With SCAN, we obtain for InBi (space group Fm-3m) a volume per atom of 30.4 Å^3/atom. Experiment gives InBi (P4/nmm) a volume of 29.88 Å³/atom (diffraction).

With PBE+U, we obtain for Cs3NaFe2F8 (space group C2) a volume per atom of 19.2 Å^3/atom.